Calculated properties

Crystal & Space group & System & Method & Result & experimental value \\
\hline
cubic Li$_2$ZnH$_4$ & Fd$\bar{3}$m & - & DFT (PBE) & cell volume per atom 8.7 Å3/atom & - \\
rhombohedral ordered ZnSnAs$_{0.5}$P$_{1.5}$ & R3m & - & r2SCAN meta-GGA & E$_{form}$ -0.22 eV/atom & - \\
monoclinic lithium molybdate & C2 & - & PBEsol, harmonic & lowest Γ-point optical phonon frequency (PBEsol, negative if imaginary) 52 1/cm; highest Γ-point phonon frequency without LO-TO splitting (PBEsol) 961 1/cm; PBEsol-calculated frequency of the lowest-lying cell-doubling phonon (negative for an unstable mode) 33 1/cm; most negative imaginary-mode wavenumber calculated with the PBEsol functional (0 if none) 0 1/cm; ω$_{max}$ (PBEsol phonons) 1007 1/cm; average phonon wavenumber in GGA-PBEsol 394 1/cm & - \\
FePdP & Pnma & - & r2SCAN meta-GGA & E$_{form}$ -0.37 eV/atom & - \\
Pt3S2Br2 & Immm & - & HSE06 hybrid DFT & calculated energy band gap 1.55 eV & - \\
tetragonal Ba$_5$Zn$_2$Th$_2$O$_{11}$ & I4/mmm & - & HSE06 hybrid DFT & calculated energy band gap 3.31 eV & - \\
LiBO2 & Pna21 & (010) surface & r2SCAN meta-GGA & depth of the valence band maximum below the vacuum level in semilocal DFT 7.17 eV; electron affinity at the semilocal level -1.68 eV & - \\
rhombohedral Cr$_3$B$_2$O$_8$ & R$\bar{3}$m & - & DFT (PBE) & net magnetization 0.00 μB per atom & - \\
kagome Fe$_3$Sn$_2$ & R$\bar{3}$m & - & r2SCAN meta-GGA & calculated density 8.21 g/cc; formation energy ΔE$_{cp}$ relative to the most competing phases 70 meV per atom; cohesive energy 4.03 eV/atom; DOS at the Fermi level 0.53 per eV per atom & - \\
hexagonal U$_6$Co$_6$Ni$_3$B$_4$ & P6/mmm & - & r2SCAN meta-GGA & max. atomic moment 1.65 Bohr magnetons; volume magnetization μ$_{0M}$ 0.24 T; absolute value of the spin polarization at E$_F$ 35 %; energy by which FM order is favored over the best competing order -44.8 meV per magnetic atom & - \\
orthorhombic EuMgSi & Pnma & - & DFT (PBE) & net magnetization 2.33 μB per atom & saturation moment per atom = 2.3 μB (powder, 3 K, vibrating sample magnetometry) \\
double perovskite La$_2$MgMnO$_6$ & - & - & r2SCAN meta-GGA & E$_{form}$ -3.19 eV/atom & - \\
monoclinic KNa$_3$WO$_5$ & C2/m & - & r²SCAN+rVV10 & net magnetization 0.00 μB per atom & - \\
tetragonal TlSrF$_3$ & P4/nmm & - & HSE06 hybrid DFT & calculated energy band gap 4.58 eV & - \\
Mg5GeSb2 & R-3m & - & r2SCAN meta-GGA & cell volume per atom 24.4 Å3/atom & - \\
cubic LiPt & Pm$\bar{3}$m & - & r2SCAN meta-GGA & calculated density 13.43 g/cc; formation energy ΔE$_{cp}$ relative to the most competing phases 132 meV per atom; cohesive energy 4.14 eV/atom; DOS at the Fermi level 0.33 per eV per atom & - \\
monoclinic cobalt(II) oxide & Cm & - & r²SCAN+U & calculated density 6.42 g/cc & CoO (Fm-3m): density = 6.44 g/cm³ (single crystal, 298 K) \\
spinel cobalt orthotitanate & Fd$\bar{3}$m & - & r²SCAN+U & calculated density 5.06 g/cc; formation energy ΔE$_{cp}$ relative to the most competing phases 32 meV per atom & density = 5.1 g/cm³ \\
monoclinic lithium nickel oxide & C2/m & - & r²SCAN+U & energy by which FM order is favored over the best competing order -6 meV per magnetic atom & - \\
triclinic CH$_3$SCl$_5$ & P$\bar{1}$ & - & r²SCAN+D4 & cell volume per atom 19.6 Å3/atom & - \\
tetragonal TaNb$_2$O$_3$ & P4/mmm & - & r2SCAN meta-GGA & E$_{form}$ -2.20 eV/atom & - \\
monoclinic Ba$_2$ZrB$_4$O$_{10}$ & C2 & - & r2SCAN meta-GGA & calculated density 5.23 g/cc; cohesive energy 6.74 eV/atom & - \\
BeNb4Te2Cl2 & I4/mmm & - & r²SCAN+rVV10 & net magnetization 0.00 μB per atom & - \\
monoclinic YBi$_3$Se$_3$S$_3$ & C2/m & - & HSE06 hybrid DFT & calculated energy band gap 1.49 eV & - \\
monoclinic Na$_2$YBiS$_4$ & C2 & - & r²SCAN+rVV10 & calculated density 4.36 g/cc; formation energy ΔE$_{cp}$ relative to the most competing phases 29 meV per atom; cohesive energy 4.17 eV/atom & - \\
rhombohedral LaMg$_3$As$_3$ & R$\bar{3}$ & - & r2SCAN meta-GGA & calculated density 4.02 g/cc; formation energy ΔE$_{cp}$ relative to the most competing phases 27 meV per atom; cohesive energy 3.59 eV/atom & - \\
cubic WMnSb & F$\bar{4}$3m & - & HSE06 hybrid DFT & calculated smallest direct band-gap energy E$_g$,dir 0.90 eV & - \\
Li2CO3 & Cm & - & HSE06 hybrid DFT & E$_{form}$ -1.95 eV/atom & Li2CO3 (C2/c): formation enthalpy = -1215.9 kJ/mol (298 K) \\
beta-PbO2 & P42/mnm & - & r2SCAN meta-GGA & calculated density 9.39 g/cc; formation energy ΔE$_{cp}$ relative to the most competing phases -45 meV per atom; cohesive energy 3.80 eV/atom; DOS at the Fermi level 0.04 per eV per atom & density = 9.4 g/cm³ (298 K), cohesive energy = 970.7 kJ/mol (298 K) \\
orthorhombic Li$_2$Ni$_3$F$_{12}$ & Cmm2 & - & r2SCAN meta-GGA & net magnetization 0.00 μB per atom & - \\
orthorhombic AgMgAlF$_6$ & Pmma & - & HSE06 hybrid DFT & calculated smallest direct band-gap energy E$_g$,dir 5.08 eV & - \\
K2RuO4 & P-3m1 & - & r2SCAN meta-GGA & E$_{form}$ -1.46 eV/atom & - \\